First-principles data

Crystal	Symmetry	Case	observed	Method	Remark	Result
orthorhombic Zr₂VB₄	Immm	-2.4% biaxial strain parallel to (001)	-	r²SCAN	-	a-axis length 3.047 Å; b 3.272 Å; c lattice constant 15.12 Å; D_calc 6.094 g/cc; mean distance to the closest neighbouring atom 2.026 Å; shortest center-to-vertex distance in the B coordination polyhedron 1.731 Å
monoclinic Cd₂Sn₃O₈	C2/m	pressure: 6 GPa	-	GGA-PBEsol	-	computed direct gap Eg,dir 1.400 eV
trigonal GeGaAsTe	P3m1	-	-	rev-vdW-DF2	-	formation energy per atom -0.1 eV/atom
monoclinic HfSiO₄	P2₁/m	-	HfSiO4 (I41/amd): Young's modulus 297 GPa (powder, nanoindentation)	GGA-PBEsol	-	G_VRH 72.28 GPa; Young's modulus (Voigt–Reuss–Hill average) 186.9 GPa; Poisson's ratio νH in the Hill approximation 0.293; polycrystalline longitudinal elastic wave velocity vl 5.889 km s⁻¹; transverse acoustic velocity vT in polycrystalline form 3.187 km s⁻¹
trigonal In₃AlAs₂Sb₂	P3m1	pressure: 4 GPa	-	MACE-MPA-0+D3(BJ) (machine-learned potential)	without LO-TO splitting	maximum zone-center phonon frequency (no LO-TO splitting) 349 1/cm
cubic Mg₃HgTe₄	P4̄3m	+1.5% strain applied along the [001] axis	-	AM05	-	E(ε) − E(0) 0.494 meV atom⁻¹; applied uniaxial stress (σ > 0 for tension) 0.319 GPa
zincblende GaN	F4̄3m	-	-	r²SCAN	-	highest Γ-point phonon frequency of the simulation cell 551.2 1/cm
rhombohedral CdPbTe₂	R3m	-	-	HISS	-	computed direct gap Eg,dir 1.662 eV; reciprocal of the direction-averaged inverse hole effective mass 0.524 mₑ
ZnCdO2	P-6m2	-	-	PET-OMat-S (machine-learned potential)	-	V/N 14 Å³/atom
tetragonal NiCu₄	I4/m	-2.4% biaxial strain parallel to (001)	-	GGA-PBEsol	without LO-TO splitting	maximum zone-center phonon frequency (no LO-TO splitting) 266 1/cm
rhombohedral Hf₂Ti₃Ir	R3̄m	-	-	SevenNet-0 (machine-learned potential)	-	formation energy per atom -0.4 eV/atom
tetragonal Cd₅Se₄Te	I4/m	-	-	DFT-LDA	-	density of states within about 0.4 eV of the Fermi energy 0.376 states/eV per atom